Simulation summary

Task: estimate the r²SCAN+rVV10 result for Rb₄MgBr₆ (space group R3̄c).
Answer: density 3.66 g/cm³, energy above competing phases -9 meV/atom and cohesive energy 3.21 eV/atom

Task: estimate the DFT (r2SCAN) result for Li₂SnO₃ (space group C2/c).
Answer: volume 10 Å³/atom

Task: estimate the r²SCAN+rVV10 result for InTe (space group C2/m).
Answer: theoretical band gap 1.1 eV
As measured, InTe (tetragonal TlSe-type, I4/mcm) has a band gap of 0.4 eV (77 K, scanning tunnelling spectroscopy).

Q: What does r²SCAN+rVV10 give for Th2O3Te (space group P4/nmm)?
A: The formation energy is -3.6 eV/atom.

Task: estimate the r²SCAN+rVV10 result for the (132) surface of HfTi2Fe6Si3 (space group Immm).
Answer: semilocal ionisation energy 4.45 eV and semilocal electron affinity 3.69 eV

Q: What does DFT (r2SCAN) give for Ni7Pt4Te (space group P4/mmm)?
A: The formation energy is -0.1 eV/atom.

Task: estimate the DFT (r2SCAN) result for NaCu₃O₄ (space group Pmmm).
Answer: volume 11 Å³/atom

Q: What does DFT (r2SCAN) give for Co₃AuGa₂ (space group Pmma)?
A: The volume is 13 Å³/atom.

Task: estimate the DFT (r2SCAN) result for SmNb₃O₉ (space group Pna2₁).
Answer: shear modulus 94 GPa and Young's modulus 240 GPa

Task: estimate the DFT-PBEsol result for the (21-30) surface of CaRh3Ga2 (space group P6/mmm).
Answer: work function 3.8 eV

Q: What does DFT (r2SCAN) give for Th₆RuSb₂ (space group P6̄2m)?
A: The shear modulus is 41 GPa and the Young's modulus is 106 GPa.

Task: estimate the DFT (r2SCAN) result for LaCoSn₂(1 3 1) (space group Cmcm) (remark: on (131), N next to Co and La, H to Co).
Answer: barrier to splitting gaseous NH3 in r2SCAN 0.01 eV, barrier to splitting adsorbed NH3 in r2SCAN 0.93 eV and transition-state energy for splitting NH3 in r2SCAN 0.01 eV

Q: What does DFT (r2SCAN) give for Cs₂NaGdH₂F₄ (space group P3̄m1)?
A: The bulk modulus is 29 GPa.

Q: What does hybrid DFT (HSE06) give for MgCdAlSi₂N₅ (space group I4̄2d)?
A: The theoretical least direct gap is 4.36 eV, the theoretical band gap with spin-orbit coupling is 3.93 eV, the density is 4.40 g/cm³ and the energy above competing phases is 91 meV/atom.

Q: What does r²SCAN+rVV10 give for the (011) surface of HgSn7S8 (space group Pmc21)?
A: The surface energy is 0.3 J/m2.

Q: What does the study of doping limits (r²SCAN+rVV10, against HSE06's band edges) give for Sr2ZnP2 (space group Cmc21)?
A: The n-type doping limit below the conduction-band bottom is 0.17 eV and the p-type doping limit above the valence-band top is -0.26 eV.